Simulation summary

[r²SCAN+D3(BJ)] ZrHf4Se6Te4 [P3m1, No. 156], point defect Sb_Te (site 2 of 4), 1-in-12 replacement: lattice constant a = 3.827 Å, lattice constant c = 32.38 Å, mean distance from the doped site to its 3 nearest neighbours = 2.904 Å, change in volume per atom = -0.431 %
[HSE] shortite Ca2Na2C3O9: lattice constant a = 4.953 Å, lattice constant b = 11.04 Å, lattice constant c = 7.151 Å; vs expt.: a = 4.972, b = 11.068, c = 7.127 Å (293 K, diffraction, on the paper's own axes)
[GGA-PBEsol] CoRu5 [P-3m1, No. 164], point defect Ni_Co, 16.7% Ni substitution: lattice constant a = 2.673 Å, lattice constant c = 25.01 Å, mean distance from the doped site to its 12 nearest neighbours = 2.608 Å, change in volume per atom = 0.051 %
[r²SCAN] SnInLaCa [F-43m, No. 216]: lattice constant a = 7.811 Å
[HSE] SrSbO2Cl [P2_1/m, No. 11]: lattice constant a = 6.927 Å, lattice constant b = 4.159 Å, lattice constant c = 7.715 Å, density = 4.261 g/cm³, mean distance to the nearest neighbour = 2.266 Å, β of the conventional cell = 103.9 °
[r²SCAN] Ni3Sb2As2 [P2_1/c, No. 14]: lattice constant a = 6.144 Å, lattice constant b = 6.388 Å, lattice constant c = 6.338 Å
[r²SCAN] Zn2GaNO2 [Cmc21]: lattice constant a = 9.606 Å, lattice constant b = 5.590 Å, lattice constant c = 5.230 Å
[GGA-PBEsol] AgAu3In8 [P422] (remark: doubtful: the k-mesh, or the interpolation on it, may be too coarse): lattice constant a = 6.752 Å, lattice constant c = 5.705 Å
[r²SCAN] Zn2SeTe [Pmm2]: lattice constant a = 4.171 Å, lattice constant b = 12.54 Å, lattice constant c = 5.862 Å
[r²SCAN] Ni2CoMn [P4/mmm, No. 123]: lattice constant a = 3.626 Å, lattice constant c = 3.470 Å
[r²SCAN] alpha-Fe: lattice constant a = 2.867 Å; vs expt.: a = 2.93 Å (δ (bcc), high-temperature phase, X-ray diffraction)
[r²SCAN] InCu3BaS4 [Ama2, No. 40]: lattice constant a = 10.56 Å, lattice constant b = 10.76 Å, lattice constant c = 6.684 Å
[r²SCAN] SnSi10C [Pm, No. 6], point defect P_Si (site 10 of 10), 1-in-40 replacement: lattice constant a = 6.584 Å, lattice constant b = 3.777 Å, lattice constant c = 9.252 Å, mean distance from the doped site to its 4 nearest neighbours = 2.304 Å, change in volume per atom = -0.348 %
[r²SCAN] In9Y2Mg [P4/mmm, No. 123]: lattice constant a = 4.576 Å, lattice constant c = 14.02 Å
[HSE] SnSrTeO6 [P312, No. 149]: lattice constant a = 5.308 Å, lattice constant c = 5.382 Å, density = 5.437 g/cm³, mean distance to the nearest neighbour = 2.012 Å, shortest distance between two atoms = 1.927 Å
[r²SCAN] VNb3Ta2C3 [P3m1, No. 156]: lattice constant a = 3.093 Å, lattice constant c = 14.66 Å
[r²SCAN] Ni7Nb [P-6m2, No. 187], point defect Au_Ni (site 3 of 3), 1-in-21 replacement: lattice constant a = 5.082 Å, lattice constant c = 4.135 Å, mean distance from the doped site to its 12 nearest neighbours = 2.608 Å, change in volume per atom = 2.773 %
[r²SCAN] RuNb4 [C2/m, No. 12]: lattice constant a = 13.11 Å, lattice constant b = 4.497 Å, lattice constant c = 2.913 Å, density = 9.232 g/cm³, mean distance to the nearest neighbour = 2.715 Å, β of the conventional cell = 98.04 °
[r²SCAN] L12 Ni3Ge, point defect Si_Ge, 1-in-8 replacement: lattice constant a = 3.524 Å, mean distance from the doped site to its 12 nearest neighbours = 2.464 Å, change in volume per atom = -0.706 %
[r²SCAN] TaLaBa2O6 [C2/m, No. 12]: lattice constant a = 10.53 Å, lattice constant b = 6.094 Å, lattice constant c = 6.169 Å, β of the conventional cell = 125.1 °
[r²SCAN] ordered Sn0.125Ge0.75Si0.125 [Cm, No. 8]: lattice constant a = 7.055 Å, lattice constant b = 4.069 Å, lattice constant c = 26.75 Å
[r²SCAN] SnAgPd2 [Fm-3m, No. 225], point defect Ni_Pd, 12.5% Ni substitution: lattice constant a = 6.408 Å, mean distance from the doped site to its 8 nearest neighbours = 2.726 Å, change in volume per atom = -1.568 %
[r²SCAN] TaNbO5 [P21/m], N substituting for O (next to 3 Nb), 10% N: lattice constant a = 3.894 Å, lattice constant b = 3.868 Å, lattice constant c = 13.09 Å, mean distance from the doped site to its 3 nearest neighbours = 2.094 Å, change in volume per atom = 1.105 %
[r²SCAN] Ni2BaGe [R-3m, No. 166], point defect Co_Ni, 1-in-16 replacement: lattice constant a = 4.128 Å, lattice constant c = 16.62 Å, mean distance from the doped site to its 6 nearest neighbours = 2.426 Å, change in volume per atom = -0.086 %
[r²SCAN] omega-phase Ti, point defect Ga_Ti (11-fold site), 1-in-36 replacement: lattice constant a = 4.562 Å, lattice constant c = 2.823 Å, mean distance from the doped site to its 11 nearest neighbours = 2.840 Å, change in volume per atom = -0.295 %
[r²SCAN] famatinite-type Cu3SbSe4: lattice constant a = 5.662 Å, lattice constant c = 11.31 Å; vs expt.: a = 5.654, c = 11.256 Å (tetragonal)
[r²SCAN] Hf3RuPd2 [P4/mmm]: lattice constant a = 3.216 Å, lattice constant c = 10.26 Å, density = 13.29 g/cm³, mean distance to the nearest neighbour = 2.825 Å, shortest distance between two atoms = 2.801 Å
[r²SCAN] Al2NiRu2Ti [P4mm, No. 99], point defect Cd_Al (next to 5 Al, 4 Ni, 4 Ru and 1 Ti), 1-in-8 replacement: lattice constant a = 3.041 Å, lattice constant c = 8.768 Å, mean distance from the doped site to its 14 nearest neighbours = 2.806 Å, change in volume per atom = 1.661 %
[r²SCAN] GaTa4Te4Se4 [F-43m, No. 216], point defect Pb_Ga, 1-in-4 replacement: lattice constant a = 11.03 Å, mean distance from the doped site to its 4 nearest neighbours = 2.810 Å, change in volume per atom = 1.850 %
[r²SCAN] La5Sn3I [P63/mcm]: lattice constant a = 9.795 Å, lattice constant c = 7.154 Å; vs expt.: a = 9.673, c = 6.987 Å
[r²SCAN] Ga3In3As2Sb4 [Cm, No. 8], point defect Si_Ga (site 2 of 3), 16.7% Si substitution: lattice constant a = 14.36 Å, lattice constant b = 4.426 Å, lattice constant c = 12.38 Å, mean distance from the doped site to its 4 nearest neighbours = 2.517 Å, change in volume per atom = 0.137 %
[r²SCAN] CuAgGeSe3 [Cc, No. 9]: lattice constant a = 7.029 Å, lattice constant b = 12.17 Å, lattice constant c = 7.082 Å, density = 5.663 g/cm³, mean distance to the nearest neighbour = 2.416 Å, β of the conventional cell = 111.4 °